Computed values

We ran r²SCAN-L on Nb2AlC MAX phase (P63/mmc) and found that its lattice constant a is 3.107 Å and its lattice constant c is 13.906 Å. Experimentally, it has a = 3.107, c = 13.888 Å (polycrystal, aluminium-poor samples).
When L21 AlHfPd2 is calculated with r²SCAN, the lattice constant a is 6.386 Å. Experimentally, it has a = 6.376 Å (polycrystal, powder XRD).
We ran HSE on Mo and found that its lattice constant a is 3.136 Å. In the lab, Mo (Im-3m) shows a = 3.147 Å (body-centred cubic).
We ran B3LYP on ZnGd2BaO5 (#62) and found that its lattice constant a is 12.602 Å, its lattice constant b is 5.822 Å and its lattice constant c is 7.257 Å. When ZnGd2BaO5 (Pnma) is measured, a = 7.157, b = 12.494, c = 5.774 Å (orthorhombic green phase (BaY2CuO5 type), (Pbnm setting, x-ray powder Rietveld refinement, on the paper's own axes).
We ran r²SCAN on PbCsI2Br (#62) and found that its lattice constant a is 9.034 Å, its lattice constant b is 11.725 Å and its lattice constant c is 8.711 Å.
We ran revPBE+D3 on bixbyite-type Tm2S3 and found that its lattice constant a is 12.376 Å. Experiment gives it a = 12.489 Å (diffraction).
We ran BEEF-vdW on ZnNa2Ge2S6 (#9) and found that its lattice constant a is 7.391 Å, its lattice constant b is 12.581 Å, its lattice constant c is 11.746 Å and its cell angle β is 101.07 degrees.
When In2BaO4 (#14) is calculated with AM05, the lattice constant a is 10.425 Å, the lattice constant b is 5.842 Å, the lattice constant c is 14.452 Å and the cell angle β is 110.04 degrees.
When In2HgS4 (#227) is calculated with r²SCAN+rVV10, the lattice constant a is 10.894 Å. In the lab, it shows a = 10.812 Å.
When CdNa2Ge2S6 (#9) is calculated with BEEF-vdW, the lattice constant a is 7.433 Å, the lattice constant b is 12.821 Å, the lattice constant c is 11.833 Å and the cell angle β is 98.28 degrees.
When ZnTm2S4 (#62) is calculated with PBE0, the lattice constant a is 13.325 Å, the lattice constant b is 7.759 Å and the lattice constant c is 6.272 Å. When it is measured, a = 13.308, b = 7.769, c = 6.285 Å (diffraction, on the paper's own axes).
We ran BLYP on SnF4 (#139) and found that its lattice constant a is 4.194 Å and its lattice constant c is 9.581 Å. When SnF4 (I4/mmm) is measured, a = 4.05, c = 7.93 Å (tetragonal).